{"compound": "Hf₃NbO₈", "space_group": "C222", "system": "ε_[100] = +2.4%, uniaxial", "method": "PET-MAD-S 1.6 (machine-learned potential)", "E(ε) − E(0) [meV/atom]": 3.255, "longitudinal stress in uniaxial tension (+) or compression (−) [GPa]": 3.181}
{"compound": "Al6S7", "space_group": "P21/m", "method": "MACE-MPA-0 (machine-learned potential)", "E_f [eV/atom]": -0.81}
{"compound": "full-Heusler AlFeCo₂", "method": "LAK", "remark": "doubtful", "electronic density of states near the Fermi level (within about 0.2 eV) [states/eV per atom]": 0.300, "spin polarization near the Fermi level [%]": 14.34}
{"compound": "Al₂ScYO₆", "space_group": "P3̄m1", "method": "r²SCAN", "remark": "without LO-TO splitting", "highest optical phonon frequency at Γ [cm-1]": 838}
{"compound": "GeSb2S4", "space_group": "R3m", "method": "rev-vdW-DF2", "volume per atom [Å³ per atom]": 23.3}
{"compound": "In₃Ni₂", "space_group": "P3̄m1", "method": "WC", "E_f [eV/atom]": -0.20, "experiment": "formation enthalpy = -103.6 kJ/mol (298.15 K, experimental value quoted from Schmid)"}
{"compound": "Ge2SSe", "space_group": "Amm2", "method": "LDA", "electron band mass [m_e]": 0.24}
{"compound": "Zr₅Hf₃N₈", "space_group": "P6̄m2", "method": "r²SCAN", "electronic density of states near the Fermi level (within about 0.4 eV) [states/eV per atom]": 0.243}
{"compound": "β-NaS", "space_group": "P63/mmc", "system": "+3% biaxial strain in the (11-20) plane, other dimensions held", "method": "GGA-PBEsol", "remark": "doubtful", "ε∞ (isotropic average)": 4.163, "isotropically averaged refractive index n(λ → ∞)": 2.040}
{"compound": "CdI2-type platinum(IV) selenide", "method": "PBE+D3(BJ)", "elastic stiffness c33 [GPa]": 64.63, "elastic stiffness c44 [GPa]": 46.34, "experiment": "PtSe2 (layered, P-3m1): C33 = 31.8 GPa (film, low-frequency Raman and coherent phonon spectroscopy)"}
{"compound": "B2 RuSc", "space_group": "Pm3̄m", "system": "ε_[110] = -1.5%, uniaxial", "method": "GGA-PBEsol", "volume per atom [Å³ per atom]": 15.8, "experiment": "unstrained RuSc (Pm-3m): volume = 16.43 Å³/atom (diffraction)"}
{"compound": "4H-SiC", "space_group": "P63mc", "system": "-2% uniaxial strain along [0001]", "method": "GGA-PBEsol", "length of lattice vector a [angstrom]": 3.084, "unit-cell edge length c [angstrom]": 9.875, "mass per unit volume [g/cm^3]": 3.274, "average nearest-neighbor distance [angstrom]": 1.867, "shortest center-to-vertex distance in the Si coordination polyhedron [angstrom]": 1.865, "longest Si bond length in the first coordination shell [angstrom]": 1.881, "experiment": "unstrained SiC (4H, P63mc): a = 3.08 Å (may contain about 1 at% Al, X-ray diffraction), density = 3.211 g/cm³"}
{"compound": "gallium(III) nitride", "system": "ultrathin sheet", "method": "GGA-PBE", "average nearest-neighbor distance [angstrom]": 1.855, "distance between the outermost atomic planes [angstrom]": 0.000, "length of lattice vector a [angstrom]": 3.213, "mean Ga-site bond distance (CN = 3) [angstrom]": 1.855}
{"compound": "CsO", "space_group": "Immm", "method": "LDA", "remark": "without LO-TO splitting", "highest optical phonon frequency at Γ [cm-1]": 845, "experiment": "highest zone-centre phonon = 742.5 cm⁻¹ (powder, Raman)"}
{"compound": "ScYLa₂O₆", "space_group": "P3m1", "method": "GGA-PBE", "electron band mass [m_e]": 1.36}
{"compound": "NiPd₂CoGe₄", "space_group": "Pm", "system": "+2% biaxial strain parallel to (001), zero out-of-plane strain", "method": "GGA-PBEsol", "average nearest-neighbor distance [angstrom]": 2.419, "shortest center-to-vertex distance in the Co coordination polyhedron [angstrom]": 2.408, "longest Co bond length in the first coordination shell [angstrom]": 2.979}
{"compound": "BaSrTi2O6", "space_group": "Pm", "system": "-1.2% biaxial strain in the (001) plane", "method": "GGA-PBEsol", "directional harmonic mean hole mass ⟨1/mh*⟩⁻¹ [m_e]": 1.318}
{"compound": "bismuth(III) telluride", "system": "ultrathin sheet, both in-plane lattice constants changed by -1%", "method": "GGA-PBEsol", "E(ε) − E(0) [meV/atom]": 1.464, "mean normal membrane stress (tension positive) [N/m]": -0.723}
{"compound": "AlGaAsSb", "space_group": "R3m", "method": "PET-OMat-S (machine-learned potential)", "elastic stiffness c44 [GPa]": 28.89}
{"compound": "Al₂AsSb", "space_group": "P3m1", "method": "MACE-MPA-0 (machine-learned potential)", "E_f [eV/atom]": -0.29}
{"compound": "Pt₃Pd₃CoMn", "space_group": "Pmm2", "method": "GGA-PBE", "mass per unit volume [g/cm^3]": 14.26, "average nearest-neighbor distance [angstrom]": 2.738, "length of lattice vector a [angstrom]": 3.894, "cell parameter along the b axis [angstrom]": 3.894, "unit-cell edge length c [angstrom]": 7.819, "mean Pt-site bond distance (CN = 12) [angstrom]": 2.757}
{"compound": "PtSnS₄", "space_group": "P3̄m1", "method": "PBE+D3(BJ)", "K0 [GPa]": 46}
{"compound": "ZrSiC₂", "space_group": "P6₃mc", "method": "GGA-PBE", "volume per atom [Å³ per atom]": 13.5}
{"compound": "NbTiNO₃", "space_group": "P2₁", "system": "in the unit cell of ZrNbNO₃", "method": "GGA-PBEsol", "remark": "without LO-TO splitting", "highest optical phonon frequency at Γ [cm-1]": 776}